Simulation summary

CoPd3 (space group P4/mmm, No. 123), (001) biaxial strain, ε = -2%; GGA-PBEsol; strain normal to the (001) plane: 2.562 %
InTaSe4 (space group P2/c, No. 13); HISS+SOC (remark: doubtful); calculated band gap: 0.5 eV
FeRuIr6 (space group Cmmm); HSE06 (remark: not the ground state; doubtful); bulk modulus: 350 GPa
FeCo2AlC (space group P4/mmm); HSE06 (remark: doubtful: the run may have ended in a false, metastable or unconverged electronic or spin state); net magnetic moment: 1.0 μB per atom
Mn3Ge (space group Fm-3m, No. 225); HSE06; formation energy: 0.2 eV per atom
Cd3AsBr2Cl (space group Pm, No. 6); TASK; hole mass (harmonic mean over directions): 0.354 m_e
PdRhIn2 (space group Fm-3m, No. 225); r²SCAN; formation energy: -0.5 eV per atom
ordered NaCaP0.5As0.5 (space group P4mm, No. 99); PET-OMat-S (machine-learned potential); volume: 30 Å³ per atom
ordered Zr0.5Hf0.5GeSb (space group P4mm, No. 99); r²SCAN; resistivity from phonons at 300 K (in the basal plane): 16.65 μΩ cm; resistivity from phonons at 300 K (along c): 68.14 μΩ cm; electron-phonon coupling constant λ: 0.367; electrons' mean free path at 300 K: 9.038 nm
MgYZn2In (space group I-4m2, No. 119); HSE06; formation energy: -0.3 eV per atom
rhombohedral BN, [11-20] axis strained uniaxially by -1%; HSE06; calculated band gap: 5.3 eV [measured: unstrained BN (3-layer polytype, R3m): optical gap = 5.95 eV (8 K, micro-photoluminescence)]
SrAu3Zn2 (space group P6/mmm, No. 191); SevenNet-0 (machine-learned potential); volume: 21 Å³ per atom
TaV3C4 (space group Pm-3m, No. 221); HSE06; volume: 9 Å³ per atom
Rb2BeCdAs2 (space group P-4m2); PET-MAD-S 1.6 (machine-learned potential) (remark: without LO-TO splitting); highest zone-center phonon frequency: 349 cm⁻¹
Lu2PtAg (space group P4/mmm, No. 123); r²SCAN; density: 12.99 g/cm³; mean distance to the nearest neighbour: 2.978 Å; lattice constant a: 3.461 Å; lattice constant c: 6.971 Å; mean distance from the Lu site to its 14 nearest neighbours: 3.204 Å
V2Pd (space group Fmmm, No. 69); HSE06 (remark: without LO-TO splitting); highest zone-center phonon frequency: 315 cm⁻¹